DFT results

r²SCAN gives In3AsO7 in P21/m a calculated minimum direct band gap of 1.92 eV.
HSE gives Ag2ZrF7 in P21/c a calculated minimum direct band gap of 0.58 eV.
HSE predicts that ZnIn₂SnP₄ in I4̄ has a calculated minimum direct band gap of 1.51 eV and a calculated band gap including spin-orbit coupling of 1.48 eV.
r²SCAN0 gives Ba₃Mg₈V(PO₄)₈ in P3̄ a calculated minimum direct band gap of 4.70 eV, a crystallographic density Dx of 3.29 g/cm^3 and a ΔE vs. competing phases of 30 meV atom⁻¹.
HSE predicts that K₃Ca₂BiO₆ in C2/m has a calculated minimum direct band gap of 3.47 eV.
HSE predicts that La2O2(O2) in C2/m has a calculated minimum direct band gap of 5.44 eV.
HSE predicts that hexagonal InGaO₃ has a calculated minimum direct band gap of 3.58 eV. When InGaO3 (β-Ga2O3 type, C2/m) is measured, the band gap is 3.3 eV (approximate).
HSE gives SrAu2(SO4)4 in Fddd a calculated minimum direct band gap of 3.68 eV, a calculated band gap including spin-orbit coupling of 3.71 eV, a crystallographic density Dx of 3.81 g/cm^3 and a ΔE vs. competing phases of -30 meV atom⁻¹.
HSE gives ordered Ga₀.₇₅Al₀.₂₅P in P4̄3m a calculated minimum direct band gap of 2.33 eV, a calculated band gap including spin-orbit coupling of 2.27 eV, a crystallographic density Dx of 3.66 g/cm^3 and a ΔE vs. competing phases of 4 meV atom⁻¹.
r²SCAN+rVV10 predicts that ordered CdTe₀.₇₅Se₀.₂₅ in I4̄2m has a calculated minimum direct band gap of 1.08 eV.
HSE gives LaTaON2 in Fmmm a calculated minimum direct band gap of 1.68 eV, a crystallographic density Dx of 9.28 g/cm^3 and a ΔE vs. competing phases of 51 meV atom⁻¹. Experimentally, LaTaON2 (alloy, Imma) has a band gap of 2.0 eV (optical measurement).
HSE predicts that OsSn in P2₁3 has a calculated minimum direct band gap of 0.67 eV and a calculated band gap including spin-orbit coupling of 0.26 eV.
r²SCANh gives Zn12HfGe5O24 in P1 a calculated minimum direct band gap of 3.73 eV, a calculated band gap including spin-orbit coupling of 3.73 eV, a crystallographic density Dx of 5.05 g/cm^3 and a ΔE vs. competing phases of 39 meV atom⁻¹.
HSE gives Al2Mo3O12 in Pbcn a calculated minimum direct band gap of 5.48 eV, a crystallographic density Dx of 3.39 g/cm^3 and a ΔE vs. competing phases of -56 meV atom⁻¹.
HSE predicts that TlSnS₃ in P1̄ has a calculated minimum direct band gap of 2.30 eV and a calculated band gap including spin-orbit coupling of 1.98 eV.
HSE06+D3 predicts that In(CH2N2)(CH3PO3N2)(CH5PO3N2)2(OH)·2H2O in P1 has a calculated minimum direct band gap of 5.33 eV, a calculated band gap including spin-orbit coupling of 5.30 eV, a crystallographic density Dx of 2.18 g/cm^3 and a ΔE vs. competing phases of 185 meV atom⁻¹.
PBE0 gives InNbO4 in P2/c a calculated minimum direct band gap of 5.78 eV, a crystallographic density Dx of 6.26 g/cm^3 and a ΔE vs. competing phases of -44 meV atom⁻¹.
HSE gives Ca₂LaAgF₈ in I4/mmm a calculated minimum direct band gap of 5.66 eV, a crystallographic density Dx of 4.45 g/cm^3 and a ΔE vs. competing phases of 17 meV atom⁻¹.
HSE gives ordered Cd₀.₇₅Zn₀.₂₅Se in P4̄3m a calculated minimum direct band gap of 1.66 eV.
HSE gives gudmundite (FeSbS) a calculated minimum direct band gap of 1.67 eV.
HSE gives ordered Mg₀.₅Hg₀.₅Te in I4̄2d a calculated minimum direct band gap of 1.63 eV.
HSEsol predicts that smirnite (Bi₂O₂(TeO₃)) has a calculated minimum direct band gap of 3.22 eV, a calculated band gap including spin-orbit coupling of 3.12 eV, a crystallographic density Dx of 8.04 g/cm^3 and a ΔE vs. competing phases of -35 meV atom⁻¹. In the lab, it shows a band gap of 3.21 eV and a density of 7.78 g/cm³ (smirnite, specific gravity).
HSE predicts that CrSb₃C₈N₈H₂₀F₂₄ in P1 has a calculated minimum direct band gap of 2.97 eV.
HSE predicts that ZnAl2GeN4 in Pmn21 has a calculated minimum direct band gap of 4.42 eV and a calculated band gap including spin-orbit coupling of 4.42 eV.